Calculated properties

Task: estimate the r²SCAN+D4 result for Zn2CdBe2S5 (space group R3m) ((11-20) in-plane biaxial strain of +3%, no out-of-plane cell relaxation).
Answer: theoretical energy gap 2.31 eV

Q: What does BEEF-vdW give for Ag4Al3 (space group Immm) (-1% biaxial strain in the (001) plane)?
A: The theoretical energy gap is 0.00 eV.

Q: What does PET-MAD-S 1.6+D3(BJ) (machine-learned potential) give for B5N4P (space group I-4)?
A: The cell volume per atom is 7.0 Å^3/atom.

Task: estimate the PBEsol result for W3TaHf4Si4 (space group I-42m) (biaxially strained by -1.5% in the (001) plane).
Answer: elastic strain energy 10.04 meV atom⁻¹ and mean biaxial stress (tension positive) -6.745 GPa

Q: What does BEEF-vdW give for Ga2Cu2HfMg (space group P-3m1)?
A: The formation energy per atom is -0.29 eV atom⁻¹.

Task: estimate the PBEsol result for monoclinic TaBiBa2O6 (+2% axial strain in the [001] direction).
Answer: ε(0) 92.5

As measured, unstrained SrCl2 (Fm-3m) has a band gap of 7.5 eV (Cl K and L2).
Task: estimate the PBEsol result for fluorite-type SrCl2 (space group Fm-3m) (+2.4% biaxial strain in the (111) plane, other dimensions held).
Answer: theoretical energy gap 5.06 eV

Q: What does PBEsol give for BeZn2CdSe4 (space group P-42m) (remark: without LO-TO splitting)?
A: The highest phonon wavenumber at q = 0 (without LO–TO splitting) is 449 1/cm.

Task: estimate the LDA result for B3N2P (space group I-4m2).
Answer: C33 590.1 GPa, C44 307.6 GPa, Poisson's ratio (Hill) 0.139, H_V (empirical estimate) 40.23 GPa, longitudinal wave velocity of the polycrystalline aggregate 13.68 km s⁻¹ and polycrystalline transverse sound velocity 8.854 km s⁻¹

Task: estimate the vdW-DF2 result for MoWTaHf (space group Pmmm).
Answer: cell volume per atom 18.7 Å^3/atom

Task: estimate the rev-vdW-DF2 result for InPdBaSi2 (space group I4mm).
Answer: cell volume per atom 22.4 Å^3/atom

Task: estimate the vdW-DF-C09 result for Ir3Cu (space group P4/mmm).
Answer: cell volume per atom 13.5 Å^3/atom

Q: What does HSE06 give for CsMgBeF5 (space group P1)?
A: The theoretical minimum direct band gap is 8.248 eV.

Task: estimate the r2SCAN result for Cu4NbMg (space group F-43m).
Answer: a-axis lattice constant 6.895 angstrom, density 7.525 g/cc and mean distance to the closest neighbouring atom 2.577 angstrom

Task: estimate the PBEsol result for Ga2Al2P3As (space group P3m1).
Answer: theoretical energy gap 1.31 eV

Task: estimate the HSE06 result for Li5CdCu4 (space group Cmmm).
Answer: theoretical energy gap 0.00 eV